Calculated properties

At the r²SCAN+rVV10 level, SnCdRu4Ta2 in I41/amd shows a formation energy from the elements of -0.4 eV per atom.
At the r²SCAN level, rhodium monogermanide in Cmcm shows a magnetic moment of 0.0 Bohr magnetons per atom.
According to r²SCAN, the (011) surface of SnGe3O8 in Immm has a surface energy per unit area of 1.2 J m-2.
According to r²SCANh, Sn3Ir2Zr2Mg2Li2 in P3m1 (without spin polarization) has a computed smallest valence-to-conduction band separation at the same k-point of 0.86 eV and a mass density of 7.77 g/cm^3.
At the r²SCAN level, silicon ditelluride in I-42d (carriers: holes, per-atom: 0.1) shows a r2SCAN logarithmically averaged phonon energy ħω_log at a doping of 0.1 holes per atom of 8.0 meV.
At the r²SCAN level, lutetium stannate in Fd-3m shows a mass density of 8.50 g/cm^3, an E_compound − E_competing phases of -18 meV/atom and a cohesion energy of 5.98 eV per atom.
According to G0W0@r²SCAN (with r²SCAN's spin-orbit coupling added), Zn2MgO3 in Imm2 has a computed lowest direct G₀W₀ quasiparticle gap including SOC of 3.83 eV and a computed energy difference between the lowest direct and fundamental quasiparticle gaps (G₀W₀ including spin–orbit coupling) of 0.00 eV.
According to r²SCAN, ReTi2Zr6 in C2/m has a mass density of 7.33 g/cm^3, an E_compound − E_competing phases of 55 meV/atom, a cohesion energy of 5.74 eV per atom and a total density of states (TDOS) at E_F of 1.19 per eV per atom.
At the r²SCAN level, Nb3SnK2O9 in P3m1 shows a transport spin polarisation P_t (negative for minority spin) of 0.00 %, a lowest plasma frequency ω_p along any direction of 2.97 eV, a largest principal plasma frequency of 3.18 eV, a ρλ figure of merit of 25.7 10⁻¹⁶ Ω m², a ρ × λ (best axis) of 24.9 10⁻¹⁶ Ω m² and a resistivity times electron mean free path along the axis where the product is largest of 27.5 10⁻¹⁶ Ω m².
According to r²SCAN, NbYN2 in R-3m has a magnetic moment of 0.0 Bohr magnetons per atom.
At the r²SCAN level, Pt2PbS3 in P41212 shows a magnetic moment of 0.0 Bohr magnetons per atom.
According to r²SCAN+rVV10, PtTl2I6 in P21/c has a smallest principal effective mass of holes of 1.21 m₀, a hole effective mass in the heaviest direction of 1.65 m₀, a density of states effective mass of holes m_dh of 3.37 m₀, an energy separation between the highest and second-highest valence bands at the VBM k-point of 0.29 eV, a minimum splitting between the top two valence bands near the VBM of 0.04 eV and an energy separation between the VBM and the opposite-spin valence band edge of 0.00 eV.
According to HSE, LaTaON2 in Pna21 has a computed energy band gap of 2.1 eV. When LaTaON2 (alloy, C2/m) is measured, the band gap is 1.9 eV (optical measurement).
According to r²SCAN, NiS in Fm-3m has an incompressibility of 111 GPa. In experiments on NiS (NiAs type, P63/mmc), the bulk modulus is 156 GPa (diamond-anvil powder XRD).
At the r²SCAN level, KNaLiBaInTe3 in P3m1 shows a modulus of elasticity in shear of 8 GPa and a Young modulus of 21 GPa.
According to Boltzmann equation in r²SCAN+U, Mo2La5O12 in C2 (remark: without scattering by spins) has a lattice thermal conductivity anisotropy κ_max/κ_min at 300 K (r2SCAN+U, BTE) of 1.30, a minimum over directions of the lattice thermal conductivity κ_l at 300 K from Boltzmann transport using r2SCAN with a Hubbard U correction of 3.76 W m-1 K-1 and an average lattice thermal conductivity at 300 K (r2SCAN+U) of 4.22 W m-1 K-1.
At the r²SCAN level, the (001) Ti2HgO5 surface in P-1 shows an ionisation energy of 7.4 eV.
According to r²SCAN, Mg2SrTeO6 in C2/m has a modulus of elasticity in shear of 51 GPa and a Young modulus of 128 GPa.
According to Boltzmann equation in PET-MAD, on a structure that the potential relaxed and DFT didn't, CdP2 in I4122 (temperature: 300) has an average κ_L at 300 K (MLIP, BTE) of 4.83 W m-1 K-1, a highest principal lattice thermal conductivity at 300 K from the Peierls–Boltzmann equation with a machine-learned force field of 6.53 W m-1 K-1, a lowest principal lattice thermal conductivity (LTC) at 300 K from a phonon BTE calculation with a machine learning potential (MLP) of 3.98 W m-1 K-1, a MLIP-based Boltzmann-transport lattice thermal conductivity anisotropy (highest/lowest direction) at 300 K of 1.64, a direction-averaged LTC in the isotopically pure limit at 300 K (MLP-based phonon BTE) of 4.91 W m-1 K-1 and an average fractional linewidth Γ/ω at T = 300 K from the phonon BTE with an ML potential of 1.94 %. As measured, CdP2 (P43212) has a thermal conductivity of 15 W/(m K) (single crystal, 300 K).
At the r²SCAN+rVV10 level, Ga4As4H4ICl3 in Pm shows an incompressibility of 26 GPa.
According to TASK, discandium trisulfide in R-3c has a computed energy band gap of 2.4 eV. When Sc2S3 (Fddd) is measured, the band gap is 2.8 eV.
According to AMSET without the carriers' screening of phonons (r²SCAN's bands fitted to HSE06's, with spin-orbit coupling), Sr3Hg3Sb4 in I-43d (temperature: 300, bands: hse06, carriers: electrons, doping: 19) has an AMSET electron drift mobility at T = 300 K of 657 cm2/V·s, an AMSET electron mobility along the second-best axis at 300 K of 657 cm2/V·s, a fraction of electron scattering due to polar phonons in the pure crystal at 300 K of 98 %, an intrinsic electron–polar-phonon scattering rate at 300 K of 16.3 per ps, a μ_n from AMSET at 300 K and 10¹⁹ electrons/cm³ of 546 cm2/V·s and an electron conductivity σ_n at 300 K (10¹⁹ electrons/cm³, AMSET) of 875 S/cm.
At the r²SCAN level, the (104) GaGeSi3As surface in P212121 shows a surface energy per unit area of 1.1 J m-2.
According to r²SCAN, Ca2Pt6B in Fm-3m has an incompressibility of 171 GPa.